According to r2SCAN, a tetragonal Ca₄Ga₂N(101) slab in I4₁/amd has a surface energy of 0.76 J/m2.

At the r2SCAN level, the (110) surface of Nb4W5 in I4/mmm shows a work function of 4.66 eV.

According to r2SCAN, a neutral O vacancy in monoclinic Ga₂Si₂O₇ in C2/c has a change of the net moment by a vacancy of 0.00 μB.

According to r²SCAN+rVV10, orthorhombic Sr₂ThO₄ in Pbam (NM calculation) has a density of 6.64 g/cm³ and a cohesive energy of 6.61 eV/atom.

According to HSEsol, monoclinic BaAs₂S₄ in P2₁/c has a calculated least direct gap of 2.48 eV, a calculated band gap with spin-orbit coupling of 2.37 eV, a density of 4.11 g/cm³ and an energy above competing phases of 10 meV/atom.

According to r²SCAN+U, a neutral O vacancy in tetragonal CuCrSbO₆ in P4₂nm has a change of the net moment by a vacancy of 2 μB.

According to HSE06, tetragonal cobalt mercury selenocyanate (HgCo(SeCN)₄) in I-4 has a calculated band gap of 3.07 eV.

According to HSE06, rhombohedral BaAl₂O(BO₃)₂ in R32 has a calculated least direct gap of 6.43 eV. As measured, BaAl2O(BO3)2 (R32) has an optical gap of 6.19 eV.

According to r2SCAN, hexagonal Zr₅RuSb₃ in P6₃/mcm has a formation energy of -0.72 eV/atom.

At the r2SCAN level, Th2Cu2Sn in P4/mbm shows a net magnetic moment of 0.00 μB/atom.

At the r2SCAN level, orthorhombic Y₂Al₃ in Immm shows a shear modulus of 48 GPa and a Young's modulus of 118 GPa.

According to a Pourbaix diagram (r²SCAN, with tabulated energies of ions and oxides), hexagonal Ti₃Se₄ in P6₃/m (pH: 7) has a driving force to decompose in water at pH 7 and 0 V of 0.83 eV per atom, a share of its atoms other than O and H that dissolve or leave as gas at pH 7 and 0 V of 57 % and a volume of the solids with oxygen that it turns into at pH 7 and 0 V, over its own of 0.6.

At the r2SCAN level, triclinic Mn₃CoRu₉ in P1 shows a net magnetic moment of 0.00 μB/atom.

At the r²SCAN+rVV10 level, a monoclinic Al₂Te₄O₁₁(10-2) slab in P2₁/c shows a semilocal electron affinity of 2.56 eV and a semilocal ionisation energy of 5.72 eV.

According to HSE06, triclinic AgZn₃InS₅ in P1 has a formation energy of -0.79 eV/atom.

At the r²SCAN+rVV10 level, monoclinic Zr₈N₇ in C2/m shows a shear modulus of 137 GPa and a Young's modulus of 345 GPa.

At the r2SCAN level, monoclinic Pd₃Te₄ in C2/m shows a bulk modulus of 78 GPa.

At the r2SCAN level, Y7WSi8O28 in P1 shows a shear modulus of 64 GPa and a Young's modulus of 169 GPa.

According to r²SCAN+U, monoclinic Lu₂MnTiO₆ in P2₁/c has a density of 7.99 g/cm³ and an energy above competing phases of 16 meV/atom.

At the r2SCAN level, orthorhombic CaGa in Cmcm shows a density of 3.54 g/cm³, an energy above competing phases of -3 meV/atom, a cohesive energy of 3.00 eV/atom and a states at Fermi level of 0.44 per eV per atom.

At the r2SCAN level, orthorhombic ScNi₃B₂ in Imma shows a net magnetic moment of 0.00 μB/atom.

At the RPBE level, a cubic Ti₆PdGe(211) slab in Pm-3 shows an adsorption energy of N by RPBE of -2.67 eV.

At the r²SCANh level, monoclinic Zn₁₆Si₁₆As₁₅P₁₆N in C2 (NM calculation) shows a formation energy of -0.35 eV/atom.

At the r2SCAN level, rhombohedral La₆MoO₁₂ in R-3 shows a bulk modulus of 130 GPa.